{"formula": "Sr16Bi7PdPtSc7O48", "sg": "P-1", "xc": "r²SCAN", "calculated VBM–CBM gap [eV]": 0.47}
{"formula": "MgIn2Te4", "sg": "R-3m", "xc": "r2SCAN+rVV10", "K0 [GPa]": 27}
{"formula": "monoclinic zinc tungstate", "xc": "r2SCAN+rVV10", "self-trapping energy EST of a hole [eV]": 0.35, "self-trapped hole level depth [eV]": 1.42}
{"formula": "Ag4Hf3S8", "sg": "P4332", "xc": "HSE06", "calculated VBM–CBM gap [eV]": 2.07}
{"formula": "BaSrLaAlO5", "sg": "Ima2", "xc": "an estimate of Ce³⁺'s light (PBEsol ΔSCF and a learned potential's force constants, scaled to measurement)", "estimated Ce³⁺ 5d→4f emission energy [eV]": 2.58}
{"formula": "C8H", "sg": "P-3m1", "xc": "HSE06", "calculated VBM–CBM gap [eV]": 4.80}
{"formula": "BeZnGe2As4", "sg": "Pc", "xc": "py-sc-fermi, on r2SCAN's energies with HSE06's band edges", "Fermi level relative to the VBM at 300 K [eV]": -0.03, "common logarithm of the number of mobile holes per cubic centimetre at 300 K": 19.3}
{"formula": "Sc2Zr3ZnSb3", "sg": "P63/mcm", "xc": "r2SCAN+rVV10", "mean formation energy of a set of vacancies [eV]": 1.75}